Q: What does DFT-HSE06 give for the (0 0 1) surface of MgTl2Cl4 [C2/m] (15.1 Å film)?
A: The mean distance to the nearest neighbour is 2.659 Å, the distance between the film's outermost nuclei is 12.41 Å and the shortest distance between two atoms is 2.446 Å.

Task: estimate the DFT-HSE06 result for iron replacing molybdenum (Fe_Mo) (next to 8 Mo) in ordered W0.25Mo0.75 [Fm-3m] (1 in 24).
Answer: calculated gap between filled and empty levels 0.000 eV and largest spin moment on one atom 3.225 μB

Task: estimate the MS-B86bl result for a sheet of HfSnSSe3 [Pm] (3 layers) (remark: doubtful).
Answer: work function 5.9 eV

Q: What does HISS give for Ag2In2GeO6 [C2/m]?
A: The calculated band gap is 2.7 eV.

Task: estimate the DFT-HSE06 result for neutral antisite gallium on the aluminum sublattice (Ga_Al) (site 2 of 2) in ordered In0.25Ga0.25Al0.5Sb [Amm2] (32-atom cell).
Answer: calculated widest gap near the Fermi level 1.053 eV and calculated gap between filled and empty levels 1.053 eV

Q: What does LDA (VWN) give for a (001) film of Ta4Mo (about 8 Å thick ({100} on the underlying cubic axes), with V for the outermost Ta)?
A: The density of states within about 0.2 eV of the Fermi level is 1.061 states/eV per atom.

Task: estimate the HSE03 result for molybdenum replacing silicon (Mo_Si) in C54 TiSi2 [Fddd] (1 in 24).
Answer: density of states within about 0.4 eV of the Fermi level 0.348 states/eV per atom

Task: estimate the r²SCAN0 result for phosphorus replacing oxygen (P_O) in Sr3SiO [Pnma] (25% P) (remark: doubtful).
Answer: calculated widest gap near the Fermi level 1.437 eV, net spin moment of the cell 0.500 μB and largest spin moment on one atom 0.042 μB
In the lab, Sr3SiO (Pnma) shows an optical gap of 0.84 eV (from a Tauc plot for a direct gap, at room temperature, by diffuse reflectance, on a pressed powder).

Q: What does DFT-PBEsol give for the (100) surface of HfNi7As2 [I4/mmm] (5.6 Å film)?
A: The surface energy is 1.9 J/m2.

Q: What does DFT-r2SCAN give for the (0 0 1) surface of Ca6Mg5Al [Immm] (8.2 Å film)?
A: The work function is 3.2 eV.

Task: estimate the DFT-PBEsol result for the (1 0 0) surface of BaNi3P2 [C2/m] (13.2 Å film).
Answer: surface energy 1.2 J/m2

Task: estimate the DFT-HSE06 result for the (1 1 1) surface of Co [Fm-3m] (8.0 Å film) (remark: doubtful).
Answer: work function 4.5 eV
Experimentally, Co (fcc, Fm-3m) has a work function of 5 eV.